compound & symmetry & system & lab value & method & remark & volume [Å³/atom] \\
\hline
Hf2 O8 V1 Zr1 & Cmmm & biaxial ε$_{∥}$ = -3.6%, (001) plane & - & vdW-DF & - & 12 \\
double perovskite Cs2CuBiCl6 & Fm-3m & - & - & PET-MAD-S 1.6 (machine-learned potential) & - & 29 \\
fcc gold & - & - & volume 16.88 Å³/atom (293 K, diffraction) & r²SCAN & - & 18 \\
Fe1 H1 O2 & Pmn2$_{1}$ & - & Fe1 H1 O2 (Cmc21): volume 9.31 Å³/atom (diffraction) & SevenNet-l3i5 (machine-learned potential) & - & 9 \\
TaAs2 & I4/mmm & - & - & PBEsol & - & 16 \\
La$_{2}$CH$_{2}$ & I-4m2 & under 8 GPa & - & PBEsol & - & 20 \\
TbRhSi3 & I4mm & -0.75% biaxial strain in the (001) plane & - & CHGNet 0.3.0 (machine-learned potential) & - & 17 \\
Al1 In1 O3 & R32 & biaxial ε$_{∥}$ = -0.5%, (0001) plane & - & PBEsol & - & 10 \\
ordered WS$_{1.25}$Se$_{0.75}$ & P3m1 & biaxial ε$_{∥}$ = -1.5%, (0001) plane & - & GFN1-xTB (tight binding) & - & 17 \\
Br4 P4 V5 & Cm & biaxial ε$_{∥}$ = +2%, (001) plane & - & PBE & - & 19 \\
HgGeBi2 & P3m1 & - & - & PET-MAD-S 1.6 (machine-learned potential) & - & 36 \\
ScYN2 & P3m1 & at 3 GPa & - & PBE & - & 15 \\
rock-salt indium monoselenide & - & - & - & LDA & - & 24 \\
indium nitride & P-6m2 & - & InN (P63mc): volume 15.39 Å³/atom (diffraction) & LDA & - & 13 \\
Al1 Ba2 Co1 O5 & Imma & - & - & PBE+U & - & 14 \\
Sn5Ge3 & Cm & Cm order with 50% unlike pairs & - & r²SCAN & - & 30 \\
Au1 Mn2 Ni1 Sb2 & R3m & under 6 GPa & - & PET-OMat-S (machine-learned potential) & - & 19 \\
CoCu & Cmmm & at 20 GPa & - & MEAM (force field) & doubtful: it relaxed to a cell whose proportions differ from the given one's by over 8% & 11 \\
Ag1 Na1 O1 & I4/mmm & I-4m2 starting geometry & volume 17.43 Å³/atom (diffraction) & r²SCAN & - & 17 \\
Hf3 Pt1 & P6$_{3}$/mmc & under 5 GPa & - & PBE & - & 19 \\
Ge2 O6 Si1 Zr1 & P4/mmm & - & - & SevenNet-l3i5 (machine-learned potential) & - & 12 \\
GeSi3O8 & R3m & - & - & SevenNet-0 (machine-learned potential) & - & 18 \\
GaAl6Sb7 & I-4m2 & - & - & PBE & - & 30 \\
TaVO5 & Pmm2 & - & TaVO5 (Pnma): volume 16.19 Å³/atom (diffraction) & MACE-MPA-0 (machine-learned potential) & - & 13 \\